Formula  Symmetry  System  Functional  Remark  Result  measured
Sc4Ga3BN8  Pm  at 6 GPa  GLLB-SC  -  directionally averaged hole effective mass (harmonic mean) 1.281 m_0  -
ordered InP₀.₅As₀.₅  No. 115  +4.5% uniaxial strain along [001]  LDA  -  lowest zone-centre optic mode frequency (negative when imaginary) 57.78 cm-1  -
zinc-blende GaSb  F-43m  +3% uniaxial strain along [111], other dimensions held  PBE  without LO-TO splitting  highest-frequency Γ mode without LO–TO splitting 206 cm-1  unstrained GaSb (zinc blende, F-43m): highest zone-centre phonon 225.6 cm⁻¹ (Raman scattering)
NbMoSe₂S₂  No. 187  -  GFN1-xTB (tight binding)  doubtful: it relaxed to a cell whose proportions differ from the given one's by over 8%  volume 17.7 Å^3/atom  -